formula & symmetry & system & experiment & theory & remark & magnetic moment [μB per atom] \\
\hline
uranium iridium silicide (UIrSi) & Pnma & - & - & LDA+SOC & - & 0.17 \\
manganese silver indium telluride (MnAgIn2Te4) & I-42m & (001) plane strained biaxially by +1.5% & - & PBEsol & - & 0.52 \\
Co4NiAl3 intermetallic & P4mm & [001]–[100] shear strain: +2.25% & - & PBEsol & - & 0.60 \\
hafnium niobium chromium carbide (HfNb2CrC4) & C2/m & - & - & PBEsol & - & 0.22 \\
AsSeU & P4/nmm & - & saturation moment per atom = 0.43 μB (4.2 K, spontaneous moment from easy-axis magnetisation) & r2SCAN & - & 0.88 \\
caesium hexafluoromanganate(IV) & P-3m1 & (0001) plane strained biaxially by +2% & - & PBEsol+SOC & - & 0.33 \\
O6RuSrTe & P312 & - & - & HISS & - & 0.22 \\
UGa intermetallic & Cmmm & input structure: Cmmm, No. 65 & - & PBEsol+SOC & doubtful & 0.09 \\